titanium aluminum carbide 312 MAX phase
functional: HSEsol
volume per atom: 12 Å^3/atom

t-sodium thiophosphate
functional: HSE06
formation energy from the elements: -1.0 eV/atom

ytterbium arsenide (YbAs) [Fm-3m]
functional: revPBE+D3
formation energy from the elements: -1.2 eV/atom
lab value: formation enthalpy -61.8 kcal/mol (NaCl structure)

α-bismuth selenide
functional: r2SCAN+D4
polycrystalline shear modulus G: 18.8 GPa
Young's modulus (isotropic average): 46.8 GPa
aggregate Poisson's ratio: 0.243
C11: 82.9 GPa
C12: 23.3 GPa
C13: 16.3 GPa
lab value: Bi2Se3 (R-3m): Young's modulus 58.6 GPa (film, polycrystalline, (00l)-textured, nanoindentation)

disilicon dinitride oxide (Si2ON2) [Cmc21]
functional: PET-OMAD, Reuss's bound at 300 K, on a structure that the potential relaxed and DFT didn't
bulk modulus B: 127 GPa

Sm2Mn3Sb4S12 [C2/m]
functional: vdW-DF-cx
remark: 4f moments left out
spin moment per Mn atom: 3.98 μB

calcium fluoride (CaF2) [Fm-3m]
functional: optB88-vdW
remark: without LO-TO splitting
maximum zone-center phonon frequency (no LO-TO splitting): 325 cm⁻¹
lab value: highest zone-centre phonon 323 cm⁻¹ (fluorite, single crystal, 300 K, Raman spectroscopy)

Os2Si3 [Pbcn]
functional: RPBE
formation energy from the elements: -0.4 eV/atom
lab value: formation enthalpy -49.5 kcal/mol (298 K)

lanthanum copper oxysulfide (LaCuOS) [P4/nmm], r2SCAN-optimized structure
functional: r2SCANh
calculated minimum vertical gap between the valence and conduction bands: 2.70 eV
lab value: band gap 3.1 eV (ZrCuSiAs type)

rock salt rubidium iodide
functional: rVV10
remark: without LO-TO splitting
maximum zone-center phonon frequency (no LO-TO splitting): 83 cm⁻¹
lab value: RbI (Fm-3m): highest zone-centre phonon 76 cm⁻¹ (film, far-infrared transmission)

Nd3Ga3Ge2O10S3 [P-62c]
functional: r2SCAN+D3
formation energy from the elements: -2.4 eV/atom

gamma-Ag2WO4 [Fd-3m]
functional: vdW-DF-cx
volume per atom: 14 Å^3/atom